Within HSE06@PBE, Pb8Cd2S5Te5 (space group No. 8) (-2% axial strain in the [100] direction) is found to have a calculated energy band gap of 1.10 eV. SnGe2Te3 (space group No. 164) (under biaxial strain of -1% in the (0001) plane) was studied in WC, where its calculated energy band gap equals 0.00 eV. Within GGA-PBE, AlB3N3Sb (space group P3m1) is found to have a calculated energy band gap of 0.00 eV. γ-Si3N4 (space group No. 227) was studied in GGA-PBE, where its calculated energy band gap equals 3.33 eV. Measurements on Si3N4 (Fd-3m) find a band gap of 4.85 eV (powder, soft X-ray emission and absorption). Within HSE, Si2P2O (space group No. 36) (under biaxial strain of -1% in the (001) plane) is found to have a calculated energy band gap of 2.18 eV. AsAlN2 (space group No. 156) (in the InAlN2 lattice) was studied in HSE06+D3(BJ), where its calculated energy band gap equals 0.00 eV. Sn2Ge3Si3 (space group Cm) (+2.4% uniaxial strain along [100], other dimensions held) was studied in GGA-PBEsol, where its calculated energy band gap equals 0.00 eV. AlB3N4 (space group Imm2) was studied in PBE+D2, where its calculated energy band gap equals 2.40 eV. Within GGA-PBEsol, the zinc tin arsenide ZnSnAs2 (space group No. 115) is found to have a calculated energy band gap of 0.00 eV. As measured, ZnSnAs2 (chalcopyrite, I-42d) has a band gap of 0.73 eV (at Γ). Within GW (G0W0@PBE), the cadmium lead oxide CdPbO2 (space group No. 99) is found to have a calculated energy band gap of 2.33 eV. the yttrium scandium nitride YScN2 (space group No. 12) (C2/m ordering) was studied in LAK, where its calculated energy band gap equals 0.65 eV. stannite Cu2ZnGeTe4 (uniaxial ε_[001] = +3%, ε⊥ = 0) was studied in r²SCAN, where its calculated energy band gap equals 0.00 eV.